DFT results

Q: What does r2SCAN meta-GGA give for monoclinic In4Ca4AsP3 (Pm, No. 6)?
A: The ρ_calc is 4.208 g/cm^3, the average nearest-neighbor distance is 2.726 angstrom, the cell parameter a is 7.238 angstrom, the unit-cell edge length b is 4.606 angstrom, the c lattice constant is 9.321 angstrom and the interaxial angle β in the conventional cell is 90.46 deg.

Task: estimate the DFT (PBEsol) result for trigonal Co-Mn compound CoMn (P3m1, No. 156).
Answer: ρ_calc 9.279 g/cm^3, average nearest-neighbor distance 2.413 angstrom, cell parameter a 2.443 angstrom, c lattice constant 7.883 angstrom and average nearest-neighbor distance at the 12-coordinate Mn site 2.428 angstrom

Q: What does r2SCAN meta-GGA give for Mg5ZnS2Te4 (Cm)?
A: The ρ_calc is 3.658 g/cm^3, the average nearest-neighbor distance is 2.566 angstrom, the cell parameter a is 22.37 angstrom, the unit-cell edge length b is 4.338 angstrom, the c lattice constant is 7.559 angstrom and the interaxial angle β in the conventional cell is 109.5 deg.

Task: estimate the r2SCAN+rVV10 result for C10O10Re2 (C2/c).
Answer: ρ_calc 3.198 g/cm^3, average nearest-neighbor distance 1.216 angstrom, cell parameter a 17.32 angstrom, unit-cell edge length b 6.791 angstrom, c lattice constant 14.16 angstrom and interaxial angle β in the conventional cell 125.6 deg
Experiment gives C10O10Re2 (C2/c) b = 7.119 Å (X-ray diffraction, on the paper's own axes).

Task: estimate the r2SCAN meta-GGA result for Mn5Pd (Pmmm).
Answer: ρ_calc 9.354 g/cm^3, average nearest-neighbor distance 2.302 angstrom, cell parameter a 2.508 angstrom, unit-cell edge length b 3.916 angstrom, c lattice constant 6.888 angstrom and average nearest-neighbor distance at the 14-coordinate Pd site 2.639 angstrom

Task: estimate the HSE06 hybrid DFT result for Ca2ZrTiN4 (P4mm).
Answer: ρ_calc 3.908 g/cm^3, average nearest-neighbor distance 2.057 angstrom, cell parameter a 3.850 angstrom, c lattice constant 7.889 angstrom and average distance from the Ca site to the atoms in its nearest-neighbour shell 2.951 angstrom

Q: What does r2SCAN meta-GGA give for tetragonal HfIrSi5 (hafnium iridium silicide) (P4/mmm, No. 123)?
A: The ρ_calc is 7.850 g/cm^3, the average nearest-neighbor distance is 2.552 angstrom, the cell parameter a is 4.030 angstrom, the c lattice constant is 6.656 angstrom and the average distance from the Si site to the atoms in its nearest-neighbour shell is 2.763 angstrom.

Q: What does DFT (PBEsol) give for trigonal U2SbN2 (P-3m1, No. 164)?
A: The ρ_calc is 11.55 g/cm^3, the average nearest-neighbor distance is 2.406 angstrom, the cell parameter a is 3.815 angstrom, the c lattice constant is 7.138 angstrom and the average nearest-neighbor distance at the 6-coordinate Sb site is 3.104 angstrom.
In the lab, U2SbN2 ((Na0.25Bi0.75)2O2Cl type, I4/mmm) shows a density of 11.116 g/cm³ (X-ray density).

Q: What does HSE06 hybrid DFT give for rhombohedral Al4ZnAs4Te (R3m, No. 160)?
A: The ρ_calc is 4.155 g/cm^3, the average nearest-neighbor distance is 2.477 angstrom, the cell parameter a is 4.068 angstrom, the c lattice constant is 50.24 angstrom and the average nearest-neighbor distance at the 4-coordinate Te site is 2.617 angstrom.

Task: estimate the DFT (PBEsol) result for orthorhombic TlPrCdSe3 (thallium praseodymium cadmium selenide) (Cmcm, No. 63).
Answer: ρ_calc 6.837 g/cm^3, average nearest-neighbor distance 2.779 angstrom, cell parameter a 4.278 angstrom, unit-cell edge length b 14.17 angstrom, c lattice constant 11.13 angstrom and average nearest-neighbor distance at the 13-coordinate Tl site 3.682 angstrom

Task: estimate the r2SCAN meta-GGA result for monoclinic ZnMg3Ge8O20 (Pm, No. 6).
Answer: ρ_calc 5.346 g/cm^3, average nearest-neighbor distance 1.872 angstrom, cell parameter a 7.362 angstrom, unit-cell edge length b 5.616 angstrom, c lattice constant 7.809 angstrom and interaxial angle β in the conventional cell 90.11 deg

Task: estimate the r2SCAN meta-GGA result for hcp cobalt.
Answer: ρ_calc 9.225 g/cm^3, average nearest-neighbor distance 2.464 angstrom, cell parameter a 2.469 angstrom, c lattice constant 4.020 angstrom and minimum distance from Co to any other atom 2.464 angstrom
Experiment gives Co (P63/mmc) a density of 8.9 g/cm³ (hexagonal, 298 K) and a = 2.5, c = 4.05 Å (α, hcp, phase stable below 450 C).